Computed values

clean Ni(111) surface / r2SCAN on r2SCAN+rVV10 geometries / work function: 4.94 eV
Ru (P63/mmc), (30-32) surface, unreconstructed, terrace ending in a close pair of planes, vicinal to (10-11), lowest-energy edge termination in PBEsol, whose least coordinated atom is Ru with 8 neighbours / DFT-PBEsol (remark: not checked against measurements) / work function: 5.00 eV [measured: Ru (hexagonal close packed, P63/mmc): work function = 4.71 eV]
nickel monoaluminide (No. 221), crystal surface cut parallel to the (4 4 -1) plane, unreconstructed, vicinal to (110), lowest-energy edge termination in PBEsol at midway chemical potentials, whose least coordinated atom is Al with 7 neighbours, with 0.5 more Al atoms per period than the crystal and its terraces would have / DFT-PBEsol (remark: not checked against measurements) / work function: 4.65 eV
palladium silicide (10-10) (No. 189), outer planes as cut: Pd/Pd2Si/Pd/Si at depths of 0.0/1.5/3.0/3.4 Å / optB88-vdW//rev-vdW-DF2 (remark: not checked against measurements) / work function: 4.63 eV [measured: Pd2Si (P-62m): work function = 5.1 eV (approximate mid-value of reported values)]
copper (No. 225), crystal surface cut parallel to the (7 -1 1) plane, unreconstructed, vicinal to (100) / RPBE on rescaled PBEsol geometries (remark: not checked against measurements) / work function: 4.26 eV
iridium monosilicide (111) (No. 62), outer planes as cut: Ir/Si/Ir/Si2 at depths of 0.0/0.8/1.1/1.2 Å, axes: 5.6 × 3.3 × 6.3 Å / RPBE//rev-vdW-DF2 (remark: not checked against measurements) / work function: 4.68 eV [measured: IrSi (Pnma): work function = 5.08 eV (photoemission in UHV)]
Ni2Al3 (10-10) (No. 164), outer planes as cut: Al/AlNi/AlNi/Al at depths of 0.0/1.2/2.3/3.5 Å, axes: 4.0 × 4.0 × 4.9 Å / optB88-vdW//rev-vdW-DF2 (remark: not checked against measurements) / work function: 4.13 eV
copper dialuminide (101) (No. 140), outer planes as cut: Cu/Al/Al/Cu at depths of 0.0/0.3/1.5/1.9 Å, axes: 6.0 × 6.0 × 4.9 Å / RPBE//rev-vdW-DF2 (remark: not checked against measurements) / work function: 4.09 eV
cobalt disilicide (153), fluorite structure, unreconstructed, terrace ending in a whole Si-Co-Si layer, vicinal to (111), lowest-energy edge termination in PBEsol at midway chemical potentials, whose least coordinated atom is Si with 5 neighbours, with 1 more Si atom per period than the crystal and its terraces would have / r2SCAN+rVV10 on rescaled PBEsol geometries (remark: not checked against measurements) / work function: 5.00 eV
scandium monosilicide (130) (No. 63), outer planes as cut: Si/Si/Sc/Sc at depths of 0.0/1.3/1.7/2.1 Å, axes: 4.0 × 9.9 × 3.7 Å / rev-vdW-DF2 (remark: not checked against measurements) / work function: 5.24 eV
PdAl (201) (No. 198), outer planes as cut: Al/Al/Al/Al at depths of 0.0/0.3/0.7/1.0 Å / RPBE//rev-vdW-DF2 (remark: not checked against measurements) / work function: 4.00 eV
vanadium trialuminide (211) (No. 139), outer planes as cut: Al/Al/V/Al at depths of 0.0/0.4/0.8/1.2 Å, axes: 3.8 × 3.8 × 8.3 Å / optB88-vdW//rev-vdW-DF2 (remark: not checked against measurements) / work function: 4.63 eV